{"formula": "Sn5Ge7", "sg": "P3", "case": "[0001], [11-20] shear strain component = +3.6%", "xc": "DFT-PBEsol", "calculated band-gap energy [eV]": 0.00}
{"formula": "SnCdO2", "case": "two-dimensional crystal", "xc": "PW91", "calculated band-gap energy [eV]": 1.69}
{"formula": "GaB3N3P", "sg": "P3m1", "case": "with the lattice vectors of AlB3N3P", "xc": "optB88-vdW", "calculated band-gap energy [eV]": 0.41}
{"formula": "CuAlC2O6", "sg": "R-3", "xc": "revPBE", "calculated band-gap energy [eV]": 1.39}
{"formula": "PbTiO3", "sg": "Amm2", "case": "(001) in-plane biaxial strain of +2%, no out-of-plane cell relaxation", "xc": "GW (G₀W₀@PBE)", "calculated band-gap energy [eV]": 4.13}
{"formula": "ordered AlP0.25Sb0.5As0.25", "sg": "Pmm2", "xc": "B3LYP", "calculated band-gap energy [eV]": 1.93}
{"formula": "cuprite (Cu2O)", "xc": "PBE0", "calculated band-gap energy [eV]": 2.88, "lab value": "band gap = 2.17 eV (cuprite)"}
{"formula": "AgTlBi2O7", "sg": "I-4m2", "case": "at 2.5 GPa", "xc": "DFT (r2SCAN)", "calculated band-gap energy [eV]": 0.00}
{"formula": "zinc-blende ZnSe", "sg": "F-43m", "xc": "DFT-PBE", "calculated band-gap energy [eV]": 1.15, "lab value": "band gap = 2.7 eV (bulk)"}
{"formula": "wurtzite CdTe", "sg": "P63mc", "xc": "HSE06@PBE", "calculated band-gap energy [eV]": 1.50, "lab value": "CdTe (P63mc): band gap = 1.47 eV (film, UV-Vis absorption)"}
{"formula": "TiSiO4", "sg": "P2", "xc": "hybrid DFT (HSE06)", "calculated band-gap energy [eV]": 5.78}
{"formula": "Pb8S3Se5", "sg": "Pm", "case": "+1.6% biaxial strain in the (001) plane, other dimensions held", "xc": "hybrid DFT (HSE06)", "calculated band-gap energy [eV]": 0.95}